Computed values

## ZrGeSi4N8 (Pm, #6)
PBEsol results
harmonic average of the effective mass of holes over crystal directions: 1.276 m0

## Pt6PbSb (P4/mmm, #123), uniaxial strain ε = +1.5% along [110]
PET-OMat-S (machine-learned potential) results
strain energy Es: 0.638 meV atom⁻¹
σ (uniaxial, tension positive): 0.636 GPa

## YAl3In2N6 (P3m1), on the lattice of YAl3Ga2N6
r2SCAN results
calculated minimum vertical band gap: 1.771 eV

## GaTe, two-dimensional crystal
rSCAN results
calculated minimum vertical band gap: 2.201 eV

## Ti2Ta2Co5Ni (P4mm)
PBEsol results
average volume per atom: 12.7 A^3/atom

## GaAl (R-3m)
PBE+D3(BJ) results
density of states N(E) averaged over approximately EF ± 0.2 eV: 0.395 states/eV per atom
average electron speed at the Fermi level: 14.13 10⁵ m/s
energy difference ΔE with respect to the Aem2 phase: -65.48 meV atom⁻¹

## cubic RbMnF3
PBEsol results
me*: 0.47 m0

## V2O2Se (I41md, #109)
PBEsol results
density of states N(E) averaged over approximately EF ± 0.2 eV: 0.831 states/eV per atom
spin polarization P close to the Fermi level: 28.47 %
largest local magnetic moment (spin contribution): 1.133 μ_B

## TaNbP2 (P-6m2), +2.25% biaxial strain in the (0001) plane
TPSS results
average electron speed at the Fermi level: 3.764 10⁵ m/s

## Cu3Se2Te (P3m1, #156), biaxially strained by +3% in the (0001) plane, cell otherwise fixed
PET-OMat-S (machine-learned potential) results
strain energy Es: 14.97 meV atom⁻¹
average in-plane stress (tensile positive): 3.566 GPa

## Ta3WC4 (R-3m, #166), uniaxial strain ε = +2% along [0001]
PET-MAD-S 1.6 (machine-learned potential) results
strain energy Es: 3.405 meV atom⁻¹
σ (uniaxial, tension positive): 5.110 GPa

## SiGa (P63mc, #186), under 2 GPa
LDA results
average volume per atom: 20.2 A^3/atom

## Ru5Pt (P-6m2, #187)
PET-OMAD-S (machine-learned potential) results
lowest Γ-point phonon frequency excluding acoustic modes (imaginary reported as negative): 73.12 cm⁻¹

## HfSnS2Se2 (P2/m, #10), (100)-plane biaxial strain: +1%
RPBE results
DOS at the Fermi level: 0.124 states/eV per atom

## AgBr (F-43m)
r2SCAN+D3(BJ)+SOC results
average volume per atom: 29.8 A^3/atom
experiment: AgBr (Fm-3m): volume = 24.07 Å³/atom (diffraction)

## SnSe2, sheet, on the lattice of SnS2
WC results
calculated electronic band gap: 0.49 eV

## CaTiO3 (R3m, #160)
PBE results
average volume per atom: 11.9 A^3/atom
experiment: CaTiO3 (Pnma): volume = 11.17 Å³/atom (298 K, diffraction)

## CdBe4S3Se2 (R3m, #160)
PBEsol results
Debye temperature from elastic wave velocities: 427.1 K

## PbCd2V2O8 (R-3m, #166)
r2SCAN results
largest local magnetic moment (spin contribution): 0.000 μ_B

## body-centered tetragonal In
MACE-MPA-0 (machine-learned potential) results
remark: doubtful
bulk modulus B0: 29 GPa
experiment: bulk modulus = 42 GPa

## MgTi2O5 (Pmmn, #59)
GFN1-xTB (tight binding) results
calculated minimum vertical band gap: 1.557 eV
experiment: MgTi2O5 (Cmcm): band gap = 3.6 eV (298 K)

## Ba4InNbO8 (C2/m, #12), under 6 GPa
r2SCAN results
average volume per atom: 15.8 A^3/atom

## ZrNBr (Pmmn, #59), keeping the ZrNI lattice
PBE+D3(BJ) results
remark: without LO-TO splitting
ω_max(Γ): 623 cm⁻¹

## CuPt-ordered Ga2AsSb (R3m), -3% uniaxial strain along [1-100]
PBE results
avg. transverse strain εT: 0.734 %

## CoZnO2 (P3m1, #156)
PBE results
remark: not the ground state
a-axis length: 3.253 angstrom
cell parameter along the c axis: 5.310 angstrom
ρ: 5.333 g/cc
⟨dNN⟩: 1.987 angstrom
min. NN distance for Co: 1.984 angstrom

## LiBF4 (P-43m, #215)
PBEsol results
shear modulus (VRH average): 16.62 GPa
aggregate Young's modulus Y (VRH): 44.20 GPa
second-order elastic constant C11: 72.89 GPa
second-order elastic constant C12: 28.35 GPa
second-order elastic constant C44: 13.65 GPa

## Li2PdO2 (Immm), -2.25% uniaxial strain along [010], other dimensions held
r2SCAN+rVV10 results
strain energy Es: 3.127 meV atom⁻¹
σ (uniaxial, tension positive): -3.817 GPa

## BiFe2AlO6 (R3, #146), (0001)-plane biaxial strain: -0.8%
PBE results
a-axis length: 5.216 angstrom
cell parameter along the c axis: 14.26 angstrom
ρ: 6.581 g/cc
⟨dNN⟩: 1.976 angstrom
d_min(Al–first shell): 1.951 angstrom
longest center-to-vertex distance in the Al coordination polyhedron: 1.957 angstrom

## rhombohedral GeSe (R3m), +2% biaxial strain in the (0001) plane
PBE results
calculated minimum vertical band gap: 0.521 eV
experiment: unstrained GeSe (Pnma): smallest direct gap = 1.15 eV (single crystal, room-temperature absorption)

## SrSnTi2O6 (P4/mmm, #123)
SCAN results
calculated minimum vertical band gap: 2.014 eV

## La2YLuO6 (Pm, #6), uniaxial ε_[010] = -3.6%, ε⊥ = 0
PBE results
⟨dNN⟩: 2.277 angstrom
d_min(Y–first shell): 2.221 angstrom
longest center-to-vertex distance in the Y coordination polyhedron: 2.663 angstrom

## K2CuFeF6 (P4/mmm, #123)
AM05 results
E_form: -2.29 eV per atom